{"formula": "Ta2B", "sg": "P-3m1", "case": "on the lattice of Ta2C", "xc": "DFT (PBE)", "average DOS within approximately ±0.2 eV of the Fermi level [states/eV per atom]": 0.661, "Fermi-surface average of v_F [10⁵ m/s]": 4.184}
{"formula": "ReRu", "sg": "P3m1", "case": "+3% biaxial strain in the (0001) plane", "xc": "r2SCAN meta-GGA", "theoretical bandgap energy [eV]": 0.00}
{"formula": "AlAs2In2Sb", "sg": "I-4m2, No. 119", "case": "-1% biaxial strain in the (001) plane", "xc": "DFT (PBE)", "lattice parameter a [Å]": 4.328, "c-axis length [Å]": 18.70, "ρ [g/cc]": 5.007, "mean distance to the closest neighbouring atom [Å]": 2.626, "smallest first-neighbour distance of arsenic [Å]": 2.532, "d_max from As to its first coordination shell [Å]": 2.680}
{"formula": "Nb2Cr2CN", "sg": "P4mm", "xc": "r2SCAN meta-GGA", "lattice parameter a [Å]": 3.046, "c-axis length [Å]": 7.298, "ρ [g/cc]": 7.743, "mean distance to the closest neighbouring atom [Å]": 2.070, "smallest first-neighbour distance of carbon [Å]": 2.038, "d_max from C to its first coordination shell [Å]": 2.283}
{"formula": "Rh2Si2Y", "sg": "I4/mmm, No. 139", "xc": "r2SCAN meta-GGA", "lattice parameter a [Å]": 4.043, "c-axis length [Å]": 9.948, "ρ [g/cc]": 7.167, "mean distance to the closest neighbouring atom [Å]": 2.531, "smallest first-neighbour distance of silicon [Å]": 2.387, "d_max from Si to its first coordination shell [Å]": 2.436, "observed": "a = 4.018, c = 9.897 Å (powder, X-ray diffraction)"}
{"formula": "Pb2ZrTiO6 (PZT 50/50)", "sg": "P4mm, No. 99", "case": "-2.4% biaxial strain in the (001) plane", "xc": "DFT (PBEsol)", "minimum optical phonon frequency ω_min at the Γ point (imaginary modes negative) [cm-1]": 41.25}
{"formula": "NbMo5N6", "sg": "C2/m", "case": "+3% uniaxial strain along [001]", "xc": "r2SCAN meta-GGA", "average DOS within approximately ±0.4 eV of the Fermi level [states/eV per atom]": 0.434, "strain energy E_s [meV per atom]": 16.29, "uniaxial normal stress (compression negative) [GPa]": 16.81}
{"formula": "Sn3SiO8", "sg": "R-3", "case": "+3% biaxial strain in the (10-10) plane", "xc": "HSE06@PBE", "theoretical bandgap energy [eV]": 1.87}
{"formula": "GeO2Zn", "sg": "P4/nmm, No. 129", "xc": "DFT-LDA", "ΔH_f [eV/atom]": -1.22}
{"formula": "TaN", "sg": "P63/mmc", "case": "-1% biaxial strain in the (11-20) plane", "xc": "r2SCAN meta-GGA", "lattice parameter a [Å]": 2.935, "c-axis length [Å]": 5.588, "ρ [g/cc]": 15.41, "mean distance to the closest neighbouring atom [Å]": 2.193, "smallest first-neighbour distance of nitrogen [Å]": 2.193, "d_max from N to its first coordination shell [Å]": 2.206, "observed": "unstrained TaN (P63/mmc): a = 3.048, c = 4.918 Å (diffraction); unstrained TaN (phase not stated): density = 14 g/cm³"}
{"formula": "GeO4W", "sg": "I-4m2, No. 119", "xc": "RPBE", "average volume per atom [Å³ per atom]": 14.8}
{"formula": "Al3O6Y", "sg": "R3, No. 146", "case": "-1.2% uniaxial strain along [0001]", "xc": "MACE-MPA-0 (machine-learned potential)", "minimum optical phonon frequency ω_min at the Γ point (imaginary modes negative) [cm-1]": 156.9}
{"formula": "ordered Ge0.5Si0.5O2", "sg": "P2_1, No. 4", "xc": "r2SCAN meta-GGA", "theoretical bandgap energy [eV]": 4.69}
{"formula": "Ir2Mn2Ni2O9", "sg": "P-3c1, No. 165", "xc": "PBE+U", "lattice parameter a [Å]": 5.168, "c-axis length [Å]": 14.09}
{"formula": "Fe3RuW2", "sg": "Ama2, No. 40", "xc": "WC", "average DOS within approximately ±0.4 eV of the Fermi level [states/eV per atom]": 1.167, "spin polarization around the Fermi energy [%]": 6.02, "largest atomic spin magnetic moment [μB]": 1.119}
{"formula": "CdIn4O8Zn", "sg": "F-43m, No. 216", "xc": "PBE+D3(BJ)", "remark": "doubtful: it includes the strain energy of another functional's geometry", "ΔH_f [eV/atom]": -1.53}